When CaNi4Sb2 (I4/mcm) is calculated with r2SCAN, the volume is 16.2 Å³ per atom.

When Tb3MoB7 (Cmcm) is calculated with r2SCAN, the volume is 12.1 Å³ per atom.

When BaCo3(P2O7)2 (P21/c) is calculated with r2SCAN+U, the volume is 12.1 Å³ per atom. In the lab, it shows a volume of 11.99 Å³/atom (293 K, diffraction).

When NaZr3Te6 (P-31m) is calculated with r2SCAN, the volume is 33.1 Å³ per atom.

We ran HSE06+D3 on CsSbS2 (P21/c) and found that its volume is 30.7 Å³ per atom. In experiments on CsSbS2 (P21/c), the volume is 32.64 Å³/atom (diffraction).

When TiMo (Cmmm) is calculated with PBEsol, the volume is 15.4 Å³ per atom.

We ran r2SCAN on Cr4SnSe8 (F-43m) and found that its volume is 23.4 Å³ per atom.

When Th4SbTe3 (P4/mmm) is calculated with r2SCAN+rVV10, the volume is 28.4 Å³ per atom.

When wurtzite-stannite Cu2HgSiSe4 is calculated with HSE06, the volume is 22.8 Å³ per atom.

When Co (Fm-3m) is calculated with OFR2, the volume is 10.5 Å³ per atom. In experiments on it, the volume is 11.13 Å³/atom (291 K, diffraction).

We ran r2SCAN+rVV10 on Sc6Bi5Te (C2/m) and found that its volume is 26.5 Å³ per atom.

When Ba2Tm2Zn8O13 (Cm) is calculated with HSE06, the volume is 14.1 Å³ per atom.

When R-Nb2O5 (C2/m) is calculated with r2SCANh, the volume is 13.9 Å³ per atom. When it is measured, the volume is 14.64 Å³/atom (diffraction).

When BaMn2O4 (Pbcn) is calculated with r2SCAN, the volume is 14.1 Å³ per atom.

We ran r2SCAN on Ho2Ge2O7 (holmium digermanate) (Fd-3m) and found that its volume is 10.9 Å³ per atom.

When Sr2SiO4 (distrontium silicate) (Cmc21) is calculated with r2SCAN0, the volume is 12.3 Å³ per atom.

When Co3Ni8 (C2/m) is calculated with r2SCAN, the volume is 10.6 Å³ per atom.

When CaLaGe3 (Cmcm) is calculated with r2SCAN, the volume is 24.4 Å³ per atom.

We ran r2SCAN on CsAlO2 (caesium aluminate) (Fd-3m) and found that its volume is 16.8 Å³ per atom. Experimentally, it has a volume of 16.60 Å³/atom (diffraction).

We ran r2SCAN+U on Ca5VO6 (C2/m) and found that its volume is 13.1 Å³ per atom.

We ran r2SCAN on ScNb2O6 (P21/c) and found that its volume is 11.9 Å³ per atom.

We ran r2SCAN+rVV10 on CaTh2Bi3 (Immm) and found that its volume is 33.8 Å³ per atom.

When BaAu2S2 (I41/amd) is calculated with r2SCAN, the volume is 27.1 Å³ per atom. Experiment gives it a volume of 26.10 Å³/atom (293 K, diffraction).

We ran r2SCAN on Ir4Cu (R-3m) and found that its volume is 13.8 Å³ per atom.

When Lu2Si2O7 (lutetium disilicate) (C2/m) is calculated with HSE06, the volume is 12.6 Å³ per atom. Measurements on it find a volume of 12.51 Å³/atom (293 K, diffraction).

When Hf4Os5Al (P4/mmm) is calculated with r2SCAN, the volume is 16.4 Å³ per atom.

We ran r2SCAN on LiC6 (P6/mmm) and found that its volume is 8.4 Å³ per atom.

When IrTe6I3 (R-3c) is calculated with rev-vdW-DF2, the volume is 34.4 Å³ per atom.

We ran HSE06 on SrMg2P2 (P-3m1) and found that its volume is 23.1 Å³ per atom.

When La3SCl3 (Pm-3m) is calculated with r2SCAN+rVV10, the volume is 27.8 Å³ per atom.

We ran HSE06 on TiO(SO4) (titanium oxide sulfate) (Pnma) and found that its volume is 13.7 Å³ per atom. Experimentally, it has a volume of 12.95 Å³/atom (298 K, diffraction).

We ran r2SCAN+D4 on SiTeS (P21/c) and found that its volume is 28.6 Å³ per atom.